Calculated properties

compound & symmetry & system & functional & theoretical E$_{gap}$ [eV] & lab value \\
\hline
CaSc$_{2}$SiO$_{6}$ & #9 & - & r2SCAN & 4.98 & - \\
ScGe$_{2}$ & #63 & under biaxial strain of -1.6% in the (001) plane & HISS & 0.00 & unstrained ScGe2 (Cmcm): band gap 0 eV (a metal, no gap) \\
TaNbZn6 & P4/mmm & - & r2SCAN-L & 0.00 & - \\
Cd$_{5}$PbS$_{3}$Se$_{3}$ & #156 & lattice parameters set to Cd$_{5}$HgS$_{3}$Se$_{3}$ values & PBEsol+D3(BJ) & 0.89 & - \\
NbTiN & P4/nmm & on the lattice of NbCrN & r2SCAN+rVV10 & 0.00 & - \\
BaSn$_{2}$Te$_{3}$ & #164 & - & HSE06 & 0.97 & - \\
C6H4INO & P21 & - & DD-PBE0 & 2.54 & - \\
MgZn3S4 & R3m & - & TASK & 3.94 & Zn0.75Mg0.25S (alloy, P63mc): band gap 3.95 eV (film, 300 K, optical transmission) \\